GGA-PBEsol predicts that ScAlN2 in R3m has a density of 3.359 g/cm³, a mean distance to the nearest neighbour of 1.948 Å, a lattice constant a of 3.250 Å, a lattice constant c of 16.20 Å and a mean distance from the Sc site to its 4 nearest neighbours of 2.058 Å.

GGA-PBEsol gives tetragonal Ti3Ru2Al in P4/mmm a computed band gap of 0.0 eV.

GGA-PBE gives CuAu-ordered GaAlN2 a formation energy of -0.9 eV/atom.

HSE gives GeSi3 in Fmm2 (+1% uniaxial strain along [100]) a computed band gap of 0.7 eV.

GGA-PBE gives zinc-blende aluminum arsenide (uniaxial [111] strain of -2%) a volume of 23 Å³/atom. As measured, unstrained AlAs (F-43m) has a volume of 22.67 Å³/atom (diffraction).

r²SCAN predicts that rhombohedral MgCN2 (magnesium cyanamide) in R-3m has a density of 2.472 g/cm³, a mean distance to the nearest neighbour of 1.467 Å, a lattice constant a of 3.255 Å, a lattice constant c of 14.13 Å and a mean distance from the Mg site to its 6 nearest neighbours of 2.193 Å. In the lab, MgCN2 (R-3m) shows a = 3.273, c = 14.128 Å (powder X-ray diffraction).

SevenNet-0 (machine-learned potential) gives cubic Mg2FeBr6 in Fm-3m a formation energy of -0.7 eV/atom.

GGA-PBEsol gives cubic WRe in Pm-3m (remark: doubtful) a mean Fermi velocity of 6.013 10⁵ m/s.

GGA-PBEsol predicts that tetragonal TiTaAl2 in P4/mmm has an elastic constant C33 of 208.6 GPa, an elastic constant C44 of 121.6 GPa, a Drude plasma energy (mean over directions) of 5.184 eV, a Drude plasma energy (in the basal plane) of 5.096 eV, a Drude plasma energy (along c) of 5.356 eV and a resistivity times mean free path, ρλ (mean over directions) of 9.894 10⁻¹⁶ Ω m².

GGA-PBEsol gives α-titanium in P63/mmc a density of states within about 0.2 eV of the Fermi level of 1.066 states/eV per atom, a mean Fermi velocity of 2.748 10⁵ m/s, a Drude plasma energy (mean over directions) of 3.938 eV, a Drude plasma energy (in the basal plane) of 3.906 eV, a Drude plasma energy (along c) of 4.002 eV and a resistivity times mean free path, ρλ (mean over directions) of 11.40 10⁻¹⁶ Ω m². In the lab, it shows a plasma energy of 2.52 eV (Drude fit by eye to infrared optical constants).

PET-OMAD-S (machine-learned potential) gives antifluorite sodium selenide in Fm-3m (uniaxial [001] strain of +3%) an energy relative to the unstrained cell of 2.573 meV/atom and a uniaxial stress, positive in tension of 1.088 GPa.

r²SCAN predicts that hexagonal Li3Sb in P63/mmc has a volume of 20 Å³/atom. Experiment gives Li3Sb (P63/mmc) a volume of 19.88 Å³/atom (diffraction).

PET-OMAD-S (machine-learned potential) predicts that CaHg in R-3m has a bulk modulus of 39 GPa.

GGA-PBEsol gives trigonal GaAlP2 in P3m1 a volume of 20 Å³/atom.

GGA-PBEsol predicts that tetragonal TiWMoAl5 in P4/mmm has a density of 6.303 g/cm³, a mean distance to the nearest neighbour of 2.743 Å, a lattice constant a of 3.879 Å, a lattice constant c of 8.098 Å and a mean distance from the W site to its 12 nearest neighbours of 2.770 Å.

r²SCAN gives hexagonal ScAuGe in P63mc (pressurized to 5 GPa) a volume of 18 Å³/atom. In experiments on ScAuGe (P63mc) at ambient pressure, the volume is 18.34 Å³/atom (diffraction).